Q: What does DFT-r2SCAN give for Nb6Cu3Ag in Amm2, orthorhombic?
A: The volume is 16.2 Å³ per atom.

Q: What does DFT (LDA) give for HfZrS2Te2 in P-3m1, trigonal (+1.5% (0001) biaxial strain)?
A: The volume is 24.6 Å³ per atom.

Q: What does DFT-r2SCAN give for Ag2ZnSiS4 in Pc (-1% uniaxial strain along [001])?
A: The volume is 20.8 Å³ per atom.

Q: What does DFT-PBEsol give for CaGeN in P4/nmm (+1% uniaxial strain along [001])?
A: The volume is 15.7 Å³ per atom.

Q: What does MACE-MPA-0 (machine-learned potential) give for PdV2O6 in C2/m, monoclinic?
A: The volume is 16.7 Å³ per atom.

Task: estimate the SevenNet-l3i5 (machine-learned potential) result for Mg2HfO4 in C2/m, monoclinic (-1.5% (100) biaxial strain).
Answer: volume 12.9 Å³ per atom

Task: estimate the DFT-HSE06 result for Ge7Si3 in R3m, rhombohedral.
Answer: volume 22.0 Å³ per atom

Q: What does SOGGA give for LaAu2Si2 in I4/mmm, tetragonal?
A: The volume is 19.3 Å³ per atom.
Measurements on it find a volume of 19.15 Å³/atom (diffraction).

Q: What does GFN1-xTB (tight binding) give for Ga3AlP4 in P-4m2, tetragonal?
A: The volume is 22.2 Å³ per atom.

Task: estimate the DFT-r2SCAN result for AgYScAl in F-43m, cubic.
Answer: volume 22.0 Å³ per atom

Q: What does HSEsol give for Ca2In3GaTe8 in Pm, monoclinic (+3.6% (010) biaxial strain)?
A: The volume is 34.3 Å³ per atom.

Q: What does DFT-PBEsol give for BaMoRuAs2 in I-4m2?
A: The volume is 21.3 Å³ per atom.

Q: What does PET-OMat-S (machine-learned potential) give for Ta2Mn2Ir3Rh in Fmmm, orthorhombic?
A: The volume is 14.7 Å³ per atom.

Task: estimate the DFT-r2SCAN result for TiAgF6 in P-1, triclinic.
Answer: volume 13.9 Å³ per atom
In experiments on it, the volume is 14.10 Å³/atom (diffraction).

Q: What does DFT-PBEsol give for Sc2NiBi in Amm2, orthorhombic?
A: The volume is 20.5 Å³ per atom.

Q: What does DFT-PBEsol give for TaNbAs4 in Cm?
A: The volume is 17.7 Å³ per atom.

Q: What does vdW-DF3-opt2 give for Nb3N2 in R-3c, rhombohedral?
A: The volume is 12.4 Å³ per atom.

Q: What does DFT-HSE06 give for HgSiS in Pmn21, orthorhombic (remark: doubtful: it relaxed to a cell whose proportions differ from the given one's by over 8%)?
A: The volume is 24.1 Å³ per atom.

Q: What does HSEsol give for HfTiNbCu in P4mm, tetragonal?
A: The volume is 16.8 Å³ per atom.

Q: What does r2SCAN+D3(BJ) give for Hg2SbPO4I2 in Pm?
A: The volume is 21.7 Å³ per atom.

Q: What does DFT-HSE06 give for Hg4Zn3Se2Te5 in R3m, rhombohedral (+0.8% (11-20) biaxial strain)?
A: The volume is 31.2 Å³ per atom.

Q: What does DFT-PBEsol give for TiCu3 in Pmmn, orthorhombic (uniaxial strain ε = -1% along [100])?
A: The volume is 12.4 Å³ per atom.

Task: estimate the r2SCAN+SOC result for LuAg2Al in Fm-3m, cubic.
Answer: volume 18.7 Å³ per atom

Q: What does DFT-HSE06 give for Ti2Nb4C3 in P-3m1, trigonal?
A: The volume is 13.6 Å³ per atom.

Q: What does HSE06+D3 give for HfTiZr2S6Se2 in Cm?
A: The volume is 22.9 Å³ per atom.

Task: estimate the GFN1-xTB (tight binding) result for PbSe2 in Pa-3, cubic (+1.2% (111) biaxial strain).
Answer: volume 27.6 Å³ per atom

Task: estimate the DFT-PBEsol result for RbK5P2 in P3m1, trigonal (-1.5% (0001) biaxial strain).
Answer: volume 34.1 Å³ per atom

Q: What does DFT-r2SCAN give for Au3In in Pm-3m, cubic?
A: The volume is 18.4 Å³ per atom.
When Au3In (Pmmn) is measured, the volume is 17.98 Å³/atom (diffraction).

Task: estimate the HSE06+D3(BJ) result for KSeS7 in Cm.
Answer: volume 25.5 Å³ per atom

Task: estimate the DFT-r2SCAN result for NaGaO2 in R3m, rhombohedral.
Answer: volume 10.4 Å³ per atom
Experimentally, NaGaO2 (Pna21) has a volume of 13.12 Å³/atom (diffraction).

Q: What does B3LYP give for Mg4HgZnTe6 in P3m1, trigonal?
A: The volume is 34.5 Å³ per atom.

Q: What does HISS+SOC give for TaPt2 in I4/mmm, tetragonal?
A: The volume is 15.9 Å³ per atom.
In the lab, TaPt2 (Cmcm) shows a volume of 15.90 Å³/atom (diffraction).